First-principles data

Formula, Symmetry, System, experimental value, Theory, Remark, Result
F, "R-3m, no. 166", -, -, vdW-DF2, -, mean electron mass 1.50 m_e
Mo2TaNbAs6, Cm, at 12 GPa, -, PET-MAD-S 1.6 (machine-learned potential), -, volume 16.7 Å³/atom
HgSbSe2I, C2/m, -, -, PBEsol, doubtful, mean electron mass 0.81 m_e
La3Ta2N5O2, I4/mmm, -, -, r²SCAN, -, hole mass (harmonic mean over directions) 1.042 m_e
Pt₆MnCr, "P4/mmm, no. 123", -, -, rMS-RPBEl, -, net moment 0.87 μB/atom
RhLa₃Te₂, "I4/mmm, no. 139", -, -, AM05, doubtful: it includes the strain energy of another functional's geometry, energy of formation -1.17 eV/atom
Ga2SiSe, Pmm2, -, -, HSE06, -, computed band gap 1.01 eV
NiPdPtFe₅, "Amm2, no. 38", -, -, MACE-MPA-0 (machine-learned potential), without LO-TO splitting, top optical phonon 213 cm-1
CsKWBr6, F-43m, -, -, PBEsol, -, bulk modulus 14 GPa
C₉H₉NO₂, "P-1, no. 2", ε_biax = -2.4% in the (001) plane, -, HSE06+D3, -, computed band gap 4.04 eV
hexagonal TiBaSe₃, -, uniaxially strained by -2% along [0001], -, r²SCAN, doubtful, density of states within about 0.2 eV of the Fermi level 0.330 states/eV per atom
MoRuCo, P21/m, -, -, MACE-MPA-0 (machine-learned potential), -, energy of formation 0.04 eV/atom
Ti₃Pt₂Si₄, "P3m1, no. 156", -, -, HSE06, -, computed band gap 0.00 eV
ZnRu, "P4/mmm, no. 123", using the FeZn cell parameters, -, vdW-DF-cx, -, computed band gap 0.00 eV
Be₄CsSb₃, "P4/mmm, no. 123", -, -, r2SCAN+D4, -, volume 23.2 Å³/atom
La₆Sb₃PSe₂, "C2/m, no. 12", using the La₆As₃PSe₂ cell parameters, -, PBEsol, -, elastic Debye temperature 269.1 K
CuCo2Al3, I4/mmm, -, -, r²SCAN, -, elastic constant C33 243.4 GPa; elastic constant C44 141.3 GPa; Poisson's ratio (Hill average) 0.268; longitudinal speed of sound in a polycrystal 7.031 km/s; transverse speed of sound in a polycrystal 3.961 km/s; elastic Debye temperature 576.6 K
ordered GaTeCl₀.₅Br₀.₅, "P1, no. 1", atomic ordering with P1 symmetry, -, PET-OMat-S (machine-learned potential), doubtful: it includes the strain energy of another functional's geometry, energy of formation -0.70 eV/atom
MgYPd, Pnma, -, -, PET-OMat-S (machine-learned potential), -, elastic Debye temperature 207.3 K
Sn₂GaFe₅, "I4/mmm, no. 139", -, -, LDA, doubtful: it relaxed to a cell whose proportions differ from the given one's by over 8%, bulk modulus 213 GPa
MnWCo3, Cc, -, -, HSE06, doubtful: it includes the strain energy of another functional's geometry, energy of formation 0.38 eV/atom
Al₂Ga₃InN₆, "C222, no. 21", -, -, PBEsol, -, static permittivity 10.3
Pt₄GeTe₅, "R-3m, no. 166", ε_biax = +2.4% in the (11-20) plane, -, PET-OMat-S (machine-learned potential), -, volume 23.1 Å³/atom
UK₂O₄, "Cmmm, no. 65", -, UK2O4 (I4/mmm): volume = 17.62 Å³/atom (diffraction), HSE06, -, volume 21.4 Å³/atom
Sn₂Mn, "I4/mcm, no. 140", -, "ordered moment = 2.3 μB (tetragonal, for Mn, neutron diffraction)", PBEsol, -, density of states within about 0.2 eV of the Fermi level 0.534 states/eV per atom; spin polarisation near the Fermi level -32.67 %; largest spin moment on one atom 2.229 μB; magnetocrystalline anisotropy (positive for an easy axis) -0.158 meV/atom; magnetocrystalline anisotropy per volume (positive for an easy axis) -1.346 MJ/m³; orbital moment of the most magnetic element 0.033 μB
W₃Ge, "Pm-3n, no. 223", -, -, N12, -, volume 15.2 Å³/atom
ZrVW, Imma, +1.2% uniaxial strain along [001], -, rev-vdW-DF2, -, computed band gap 0.00 eV
ordered In₀.₅Ga₀.₅Se, "P3m1, no. 156", -, -, HSE06+D3, -, elastic constant C33 20.81 GPa; elastic constant C44 4.68 GPa; Poisson's ratio (Hill average) 0.229
Au₆PdTi, "C2/m, no. 12", uniaxially strained by -2% along [100], -, SevenNet-0 (machine-learned potential), -, volume 17.3 Å³/atom
GeBi₂Se₂Te₂, "R-3m, no. 166", -, -, r²SCAN, -, density of states within about 0.2 eV of the Fermi level 0.399 states/eV per atom
In3Al3P4As2, P3m1, "+3% biaxial strain in the (0001) plane, other dimensions held", -, rSCAN, -, computed band gap 1.19 eV
Ta₂Pb₂BaO₈, "R3m, no. 160", -, -, HSE06, -, energy of formation -2.38 eV/atom